First-principles data

crystal  symmetry  system  lab value  theory  remark  cell volume per atom [Å^3/atom]
CaLaIrPt  Amm2  -  -  GGA-PBEsol  -  22.7
HfZrTa2NbC5  Imm2  -  -  GGA-PBEsol  -  11.5
YbPd2Pt  P4/mmm  +1.6% (001) biaxial strain  -  SevenNet-0 (machine-learned potential)  -  17.2
TiMnO3  R3c  -2.4% biaxial strain in the (0001) plane  unstrained TiMnO3 (R-3): volume = 10.89 Å³/atom (diffraction)  MACE-MPA-0 (machine-learned potential)  -  11.2
Ba2SrS3  P-3m1  -  -  HSE  -  31.0
SiSn  P3m1  -  -  r²SCAN+SOC  -  27.3
C12H8N2Te4  P-1  -  -  r²SCAN+D3(BJ)  -  12.9
Ag3Sn  P63/mmc  -  Ag3Sn (Pmmn): volume = 18.49 Å³/atom (diffraction)  MACE-MPA-0 (machine-learned potential)  -  19.5
Ca8Mg5Zn  Cmmm  at 2 GPa  -  GGA-PBEsol  -  28.9
Pt5Au  P4/mmm  -  -  r²SCAN  -  15.6
Ba2CuBr6  I4/mmm  -  -  OFR2  -  28.5
Pd7Ge  Fm-3m  +1.2% (001) biaxial strain  -  r²SCAN  -  14.9
Mg4SSe2Te  I-42m  -  -  r²SCAN  -  26.9
CaGe2P2  R-3m  -0.8% (0001) biaxial strain  -  GGA-PBEsol  -  19.9
Rh2Au  P-3m1  -  -  GGA-PBEsol  -  14.7
MgCd2Zn3S6  P3m1  P3m1-ordered, unlike-pair fraction 14%  -  r²SCAN  -  21.9
zinc blende IrN  -  -  -  rSCAN  -  12.2
HfSn2  Cmcm  -  -  GGA-PBEsol  -  22.1
V2PdCu  P4/mmm  -  -  AM05  -  12.8
Hf2TaCoSi4  Pmm2  -  -  r²SCAN  -  15.4
Mg2Ga2O2Se3  P-3m1  -  -  r²SCAN+D3(BJ)  -  18.3
La3Cu  Pnma  -0.75% (001) biaxial strain  -  GGA-PBEsol  -  29.1
NbWCu2Al4  C2  -  -  GGA-PBEsol  -  14.4
V2PdSi2  P4/mbm  -  -  PET-OMat-S (machine-learned potential)  -  13.6
NaPbCoH6  Cm  -  -  r²SCAN  -  10.5
LiH2I  P21/m  -  -  rev-vdW-DF2  doubtful  20.2
Ti4CoCu3  I4mm  +0.8% (001) biaxial strain  -  r²SCAN  -  13.9
Al5As3Se3  Pmm2  -  -  r²SCAN  -  24.1
ZnS  P42/mnm  -  ZnS (4-layer polytype, P63mc): volume = 19.81 Å³/atom (diffraction)  PET-OMat-S (machine-learned potential)  -  21.2
KCuGaF6  C2  -  KCuGaF6 (P21/c): volume = 13.52 Å³/atom (diffraction)  BEEF-vdW  -  16.1
Na2LiRhH6  P-3m1  -  -  DFT-LDA  -  10.9
SnC9Si2  P-4m2  -  -  PET-MAD-S 1.6 (machine-learned potential)  -  8.5